Simulation summary

[PBE0] BeSO4 (space group Pc): total magnetic moment per atom = 0.0 μB/atom
[DFT-r2SCAN] ordered Zr0.2Ti0.8C (space group R-3m): total magnetic moment per atom = 0.0 μB/atom
[r²SCAN+rVV10] PrMgIn6 (space group Fm-3m) (remark: 4f moments left out): total magnetic moment per atom = 0.0 μB/atom
[DFT-r2SCAN] KNi2P2 (space group C2/m): heat of formation = -0.6 eV atom⁻¹
[DFT-r2SCAN] AlBO3 (space group P6322): crystal density = 3.53 g/cm^3, decomposition energy ΔE_d (compound minus competing phases) = 102 meV per atom, cohesive energy per atom = 6.52 eV atom⁻¹
[DFT-r2SCAN] ordered W0.25Mo0.75Si2 (space group P4/mmm): G-modulus = 199 GPa, elastic modulus (E) = 460 GPa
[DFT-PBEsol] Ti2MoZn (space group Fm-3m): crystal density = 7.06 g/cm^3, total density of states (TDOS) at E_F = 1.12 per eV per atom
[DFT-PBE] K2SrP4O12 (space group I-4): total magnetic moment per atom = 0.0 μB/atom
[DFT-r2SCAN] MoMn4B5 (space group Cmcm): volume = 9 Å³/atom
[r²SCAN+rVV10] Sr2ThF8 (space group I4/mmm), non-spin-polarized: G-modulus = 23 GPa, elastic modulus (E) = 59 GPa
[DFT-PBEsol] IrBi2 (space group Pnnm): heat of formation = 0.0 eV atom⁻¹
[r²SCAN+rVV10] Ba4NI4F (space group Pnnm): calculated band-gap energy = 1.4 eV
[DFT-r2SCAN] PtAu (space group P3m1): volume = 16 Å³/atom
[r²SCAN+rVV10] Mn2CuGa (space group F-43m): heat of formation = -0.2 eV atom⁻¹
[r²SCAN+rVV10] TiCl3 (space group C2/m): volume = 23 Å³/atom [measured: volume 23.39 Å³/atom (diffraction)]
[DFT-r2SCAN] Rb2BiO3 (space group Cm): volume = 22 Å³/atom
[DFT-r2SCAN] Lu2Ni14Si3 (space group R-3m): calculated band-gap energy = 0.0 eV
[DFT-r2SCAN] ThVB4 (space group Cmmm): compression modulus = 210 GPa
[r²SCAN+U] Ac6NiMn5O18 (space group P-3): heat of formation = -3.0 eV atom⁻¹
[DFT-r2SCAN] CaYMnGe2 (space group Cmcm): volume = 22 Å³/atom
[DFT-r2SCAN] Cu3MnS4 (space group P-43m): crystal density = 3.94 g/cm^3, decomposition energy ΔE_d (compound minus competing phases) = 38 meV per atom, cohesive energy per atom = 3.80 eV atom⁻¹
[r²SCAN+rVV10 fit to orders, Monte Carlo] CrVF4 (space group C2/m), transition: Néel: Néel temperature from energy mapping = 29 K
[DFT-r2SCAN] LiSc2Al3 (space group R-3m): compression modulus = 77 GPa
[r²SCAN+rVV10] CsCrBr3 (space group C2/m): largest atom-resolved magnetic moment = 3.51 Bohr magnetons, saturation magnetization = 0.00 T
[DFT-HSE06] double perovskite Ba2CaTeO6: calculated lowest direct bandgap = 5.36 eV, calculated energy gap including spin-orbit interaction = 5.36 eV, crystal density = 6.03 g/cm^3, decomposition energy ΔE_d (compound minus competing phases) = -76 meV per atom [measured: density 6.04 g/cm³ (perovskite-type, X-ray density)]
[DFT-HSE06] K2SiN2 (space group Ibam): calculated lowest direct bandgap = 3.35 eV, crystal density = 2.67 g/cm^3, decomposition energy ΔE_d (compound minus competing phases) = 56 meV per atom
[DFT-PBE] Ag2BaSnS4 (space group I222): heat of formation = -0.8 eV atom⁻¹
[r²SCAN+rVV10] CsBi2BS5 (space group P21/m): total magnetic moment per atom = 0.0 μB/atom
[r²SCAN+rVV10] LiErTe2 (space group P3m1): volume = 30 Å³/atom
[DFT-HSE06] CoBeB (space group Pna21): calculated band-gap energy = 0.0 eV
[r²SCAN+rVV10] Eu3IF5 (space group P-6m2): calculated band-gap energy = 1.0 eV
[r²SCAN+rVV10] CuPdTi2Se4 (space group C2/m): volume = 18 Å³/atom